Calculations on Sr$_{3}$Br$_{5}$Cl in No. 129 with r²SCAN+rVV10 yield a ΔH$_{f}$ of -2.48 eV per atom.
With DFT-HSE06, we obtain for NaAlPo$_{2}$ in No. 140 a computed band-gap energy of 1.44 eV.
Calculations on fourfold-coordinated vacancy adjacent to Ta and La in HfO$_{2}$ at Δμ(O) = −1.8 eV with VASP (PBEsol, Makov-Payne) yield a first-electron trap depth of 1.39 eV, an optical depth of the first trapped electron of 2.70 eV and a defect correlation energy U of 0.0873 eV.
Calculations on the (103) face of Nd$_{2}$O$_{2}$Se in No. 139 with DFT-r2SCAN (remark: 4f levels left out) yield an ionization energy of 4.18 eV.
Calculations on SnSe, doped with 10^17.5 cm⁻³ Li, grown at 350 °C with anion share 1 with VASP (PBEsol with hybrid band edges) (remark: in holes, at the solubility limit) yield a log10 of the doping limit per cubic centimeter of 19.24.
Calculations on the +2% strained Ir$_{3}$Os/Ir(111) surface at 200 °C with RPBE yield an ε$_{d}$ of -2.04 eV, a lowest energy of exchange with the subsurface layer of -0.44 eV and an adsorption energy (ΔE$_{ads}$) for CO of -1.82 eV.
With DFT-r2SCAN, we obtain for H$_{i}$ in CaTbAl$_{4}$ in No. 216 (remark: 4f moments left out) a binding energy E$_{b}$ of one inserted H atom of -0.07 eV, a lattice volume expansion due to a single hydrogen interstitial of 2.8 Å³ and a ΔM$_{tot}$ of the cell on adding one H atom of 0.00 μB.
Calculations on Ba$_{2}$PtAu in No. 225 (NSP calculation) with DFT-PBE yield a ΔH$_{f}$ of -0.72 eV per atom.
Calculations on LiCu$_{3}$SiS$_{4}$ in No. 62 with DFT-HSE06 yield a computed smallest direct band-gap energy E$_{g}$,dir of 2.92 eV.
Calculations on CsLi$_{3}$O$_{2}$ in No. 194 with DFT-r2SCAN yield a volumetric mass density of 3.52 g/cm³ and a cohesive energy per atom of 3.35 eV per atom.
Calculations on La$_{2}$MgSn$_{2}$ in No. 127 with DFT-r2SCAN yield a ΔH$_{f}$ of -0.80 eV per atom.
With DFT-PBEsol, we obtain for MgAl2S4 in Pc a magnetic moment of 0.00 Bohr magnetons per atom.
Calculations on Ge-containing Si(001) at +3.5% strain in equilibrium with a reservoir of Cl at Δμ = −0.6 eV with DFT-r2SCAN yield a surface energy γ of 0.984 J m⁻², a distance in μ from phase coexistence of 0.40 eV and an energy change upon segregation ΔE$_{seg}$ of -0.0371 eV.
Calculations on CdTe–10% MgTe solid solution with 10^17.4 cm⁻³ As doping, grown at 420 °C (anion share 0.2) with our DFT code (r²SCAN) yield a log10 of the p-type carrier density in 1/cm³ of 17.24, a log10 of the number of compensating elementary charges per cm³ of 12.65 and a chemical potential excess over saturation of -0.263 eV.
With DFT-r2SCAN, we obtain for Cs$_{2}$NiF$_{6}$ in No. 225 a mean atomic volume of 19.6 Å^3/atom.
With r²SCAN+D4, we obtain for LuTeBr in No. 11 a ΔH$_{f}$ of -1.72 eV per atom.
Calculations on ThScGe4 in Amm2 with DFT-r2SCAN yield a computed band-gap energy of 0.00 eV.
Experiment gives CeB2C (R-3m) a volume of 11.85 Å³/atom (diffraction). Calculations on CeB$_{2}$C in No. 166 with r²SCAN+rVV10 yield a mean atomic volume of 11.8 Å^3/atom.
Calculations on Ba3InN in Pm-3m with DFT-PBE yield a mean atomic volume of 35.0 Å^3/atom.
With DFT-r2SCAN, we obtain for KIr$_{2}$B$_{2}$ in No. 139 a mean atomic volume of 18.2 Å^3/atom.
Calculations on theta-CuGa2 in P4/mmm with DFT-r2SCAN yield a magnetic moment of 0.00 Bohr magnetons per atom.
With DFT-HSE06, we obtain for LuBi$_{3}$O$_{6}$ in No. 148 a computed band-gap energy of 3.45 eV.
With RPBE, we obtain for the (001) face of Mg$_{2}$Hf$_{3}$Pd$_{2}$ in No. 139 a DFT-RPBE adsorption energy E$_{ads}$ of H of -0.10 eV, a RPBE adsorption energy of CO of -0.54 eV and a H adsorption energy minus CO adsorption energy (RPBE) of 0.44 eV.
With DD-r²SCANH with spin-orbit coupling, we obtain for KVTeO$_{5}$ in No. 2 a difference between the lowest direct and fundamental band gaps (E$_{dir}$ − E$_{g}$) in DD-r2SCANH of 0.04 eV.
Calculations on the (100) surface of ZrSiO4 in I41/amd with r²SCAN+rVV10 yield an ionization potential (semilocal DFT) of 8.18 eV and a depth of the conduction band minimum below the vacuum level in semilocal DFT of 2.91 eV.
Calculations on CdBeSiSe4 in I-4 with G₀W₀@r²SCAN yield a minimum direct band gap E$_{g}$ (G0W0 on r2SCAN) of 3.93 eV and a direct QP gap minus fundamental QP gap (G_0W_0 from r2SCAN) of 0.03 eV.
With RPBE, we obtain for YTi$_{6}$Rh$_{3}$ in No. 63 (compare: mixture) a GGA-RPBE atomic volume of 17.78 Å^3/atom and a RPBE formation energy of -0.538 eV per atom.
Calculations on Rb$_{3}$W$_{2}$Co$_{4}$As$_{6}$ in No. 139 (NSP calculation) with DFT-r2SCAN yield a volumetric mass density of 6.82 g/cm³, a cohesive energy per atom of 3.94 eV per atom and a DOS at E$_{F}$ of 0.25 per eV per atom.
Calculations on NiGe$_{2}$ in No. 225 with r²SCAN+rVV10 yield a ΔH$_{f}$ of -0.13 eV per atom.
With VASP (PBEsol), we obtain for arsenic-doped ZnTe with a dopant concentration of 10^17.9 cm⁻³, grown at 1000 °C and anion share 0.1 a log10 of the p-type carrier density in 1/cm³ of 18.36, a log10 of the number of compensating elementary charges per cm³ of 14.73, a log10 of the solubility limit in cm⁻³ of 20.55 and a chemical potential excess over saturation of -1.22 eV.
Calculations on BaAmO$_{2}$ in No. 166 with DFT-r2SCAN yield a mean atomic volume of 18.2 Å^3/atom.
With DFT-r2SCAN, we obtain for CsScO$_{2}$ in No. 166 a magnetic moment of 0.00 Bohr magnetons per atom.